lanthanum boride (LaB6) (Pm-3m, #221) | r²SCAN+D4 | bulk modulus 183 GPa; vs experiment: bulk modulus = 164 GPa (CaB6 type)
calcite-type MgCO3 | vdW-DF2, Reuss's bound, as under hydrostatic pressure | bulk modulus 101 GPa; vs experiment: bulk modulus = 117 GPa (magnesite, single crystal, high-pressure single-crystal XRD)
TiOCl (Pmmn, #59) | HSEsol, Reuss's bound, as under hydrostatic pressure | bulk modulus 4 GPa; vs experiment: bulk modulus = 31 GPa (orthorhombic layered oxyhalide, ambient-pressure phase, 300 K, synchrotron x-ray powder diffraction)
intermetallic Ni3Sn4 (C2/m, #12) | revPBE | bulk modulus 92 GPa
LuMnO3 (P63cm) | AM05 | bulk modulus 168 GPa
tellurantimony (Sb2Te3) | PBE | bulk modulus 16 GPa; vs experiment: bulk modulus = 36.1 GPa (alpha, rhombohedral, powder, equation of state from earlier experiments)
half-Heusler HfCoSb (F-43m) | vdW-DF3-opt2 | bulk modulus 149 GPa
Mn3Al2Si3O12 garnet | HSEsol | bulk modulus 185 GPa; vs experiment: bulk modulus = 178.8 GPa (Brillouin scattering)
rock-salt NaCl (Fm-3m) | HSE06+D3 | bulk modulus 30 GPa; vs experiment: bulk modulus = 25.3 GPa (300 K, adiabatic)
cesium mercury chloride (Cs2HgCl4) (Pnma, #62) | optB88-vdW, Reuss's bound, as under hydrostatic pressure | bulk modulus 13 GPa
fluorite CdF2 (Fm-3m) | r²SCAN, Reuss's bound at 300 K | bulk modulus 104 GPa; vs experiment: bulk modulus = 105.4 GPa (fluorite, 295 K, adiabatic, ultrasonic pulse)
rock-salt BaO (Fm-3m, #225) | optB86b-vdW | bulk modulus 76 GPa; vs experiment: bulk modulus = 72 GPa (adiabatic)
inverse spinel MgFe2O4 (Imma, #74) | revPBE+D3 (remark: D3 may have made this false) | bulk modulus 160 GPa; vs experiment: MgFe2O4 (spinel, Fd-3m): bulk modulus = 170.5 GPa (300 K, powder XRD equation of state)
ZnCr2O4 (Fd-3m) | PBE | bulk modulus 178 GPa; vs experiment: bulk modulus = 183.1 GPa (spinel)
intermetallic Mg2Pb (Fm-3m, #225) | BEEF-vdW | bulk modulus 32 GPa; vs experiment: bulk modulus = 38.6 GPa (Voigt average from measured stiffnesses)
L12 NbRh3 | r²SCAN+D3 | bulk modulus 285 GPa
defect stannite HgIn2Te4 | PBEsol | bulk modulus 28 GPa; vs experiment: bulk modulus = 29.9 GPa (defect stannite, single crystal, 77 K, ultrasonic)
lithium gadolinium fluoride (LiGdF4) (I41/a, #88) | rVV10 | bulk modulus 81 GPa; vs experiment: bulk modulus = 76 GPa (Birch-Murnaghan fit)
CaZn2 (Imma) | BLYP | bulk modulus 36 GPa
W (Im-3m) | PBE+D3 | bulk modulus 322 GPa; vs experiment: bulk modulus = 311 GPa (bcc, single crystal, 300 K, adiabatic)
ilmenite FeTiO3 (R-3) | r²SCAN+U | bulk modulus 185 GPa; vs experiment: bulk modulus = 181 GPa (powder, synchrotron X-ray diffraction in a multi-anvil press)
L12 Ni3Al | BEEF-vdW | bulk modulus 173 GPa; vs experiment: bulk modulus = 165 GPa (powder, energy-dispersive XRD in diamond anvil cell)
CaCu5-type LaNi5 | vdW-DF3-opt2 | bulk modulus 146 GPa; vs experiment: bulk modulus = 126.8 GPa (single crystal)
Tl2SeO4 (Pnma) | PBEsol (remark: it relaxed far from the starting structure) | bulk modulus 28 GPa